When Gd₄VO₄Se₃ [P2/m, No. 10] is calculated with HSE06, the computed smallest direct band-gap energy Eg,dir is 2.21 eV and the computed Eg (with SOC) is 2.15 eV.

When Ga₄Al₂O₉ [P3̄c1, No. 165] is calculated with HSE06, the E_f is -2.3 eV atom⁻¹.

When Ti₂NbAu₂B₄ [P3̄m1, No. 164] is calculated with r²SCAN, the calculated density is 9.78 g cm⁻³, the formation energy ΔEcp relative to the most competing phases is 82 meV atom⁻¹, the cohesive energy is 5.99 eV atom⁻¹ and the D(EF) is 0.46 per eV per atom.

We ran r²SCAN on DyNi₄As₂ [P4₂/mnm, No. 136] (remark: 4f moments left out) and found that its net magnetic moment μ is 0.0 μ_B/atom.

We ran r²SCAN on the (111̄) surface plane of ThZrO₄ [P2₁, No. 4] and found that its surface formation energy is 1.1 J/m^2.

We ran HSE06 on KCdAs [P4/nmm, No. 129] and found that its computed Eg is 0.9 eV.

Measurements on ZrW2O8 (P213) find a band gap of 4.0 eV, a band gap of 4.0 eV (powder) and a density of 5.072 g/cm³. When ZrW₂O₈ [P2₁3, No. 198] is calculated with HSE06, the computed smallest direct band-gap energy Eg,dir is 5.33 eV, the computed Eg (with SOC) is 5.23 eV, the calculated density is 5.01 g cm⁻³ and the formation energy ΔEcp relative to the most competing phases is 10 meV atom⁻¹.

When the (110) surface of Ni2BeSi2 [P4/mmm] is calculated with RPBE, the H adsorption energy (RPBE) is -0.47 eV, the energy of adsorption of CO (GGA-RPBE) is -1.04 eV and the ΔE_H* − ΔE_CO* from RPBE is 0.57 eV.

We ran r2SCAN+U+rVV10 on Ni₁₂O₁₃ [C2/m, No. 12] and found that its bulk modulus B is 205 GPa.

When MgCd₃Te₄ [I4̄2m, No. 121] is calculated with r2SCAN+rVV10, the computed smallest direct band-gap energy Eg,dir is 1.64 eV.

We ran r²SCAN on CuHf₂CS₂ [P3m1, No. 156] and found that its E_f is -1.2 eV atom⁻¹.

We ran r2SCAN with the RPA's correction on Pd₃Hg [I4/mmm, No. 139] and found that its mean formation energy of a set of vacancies (RPA-corrected) is 1.40 eV.